We ran r2SCAN meta-GGA on baddeleyite titanium(IV) oxide and found that its compression modulus is 186 GPa. In the lab, TiO2 (P21/c) shows a bulk modulus of 290 GPa (powder, high-pressure X-ray diffraction). When Mn3Ti3GeSi2 [#189] is calculated with r2SCAN meta-GGA, the compression modulus is 120 GPa. We ran r2SCAN meta-GGA on Pd4CaSi2 [#136] and found that its compression modulus is 142 GPa. When Pd3Ge2 [#63] is calculated with r2SCAN meta-GGA, the compression modulus is 151 GPa. When L10 GaMn [#123] is calculated with r2SCAN meta-GGA, the compression modulus is 101 GPa. When Sr2As [R-3m] is calculated with r²SCAN+rVV10, the compression modulus is 17 GPa. When FeNiCs2O4 [#148] is calculated with r²SCAN+U, the compression modulus is 65 GPa. We ran r²SCAN+U on cupric ferrite [#91] and found that its compression modulus is 184 GPa. When Fe4MnN5 [#82] is calculated with r2SCAN meta-GGA, the compression modulus is 160 GPa. When LuRu2 [P63/mmc] is calculated with r2SCAN meta-GGA, the compression modulus is 189 GPa. When V4Mn5Mg7O16 [#115] is calculated with r2SCAN meta-GGA, the compression modulus is 171 GPa. We ran r2SCAN meta-GGA on Ti9Li8C79 [#65] and found that its compression modulus is 135 GPa. When Sr4Sb2O9 [#150] is calculated with r2SCAN meta-GGA, the compression modulus is 83 GPa. When CuFeYGe2 [#11] is calculated with GGA-PBEsol, the compression modulus is 121 GPa. When TiMn2O6 [#136] is calculated with r²SCAN+U, the compression modulus is 241 GPa. We ran r2SCAN meta-GGA on Bi2MnZr4 [#140] and found that its compression modulus is 77 GPa. We ran r²SCAN+rVV10 on ZnKC13NF4 [#1] (non-spin-polarized) and found that its compression modulus is 85 GPa. We ran r²SCAN+U on CuNdO3 [#62] and found that its compression modulus is 119 GPa. We ran r2SCAN meta-GGA on ordered Ge0.75Si0.25O2 [#154] and found that its compression modulus is 43 GPa. When PtCo2V [#119] is calculated with r2SCAN meta-GGA, the compression modulus is 211 GPa. When ordered Sb2Po2Se0.5S0.5 [#10] is calculated with r²SCAN+D4, the compression modulus is 33 GPa. When CuV2O6 [P-1] is calculated with r²SCAN+U, the compression modulus is 39 GPa. We ran r²SCAN+U on RuTi3O8 [#8] and found that its compression modulus is 236 GPa. We ran r²SCAN+U on Ni2CdO4 [#141] and found that its compression modulus is 153 GPa.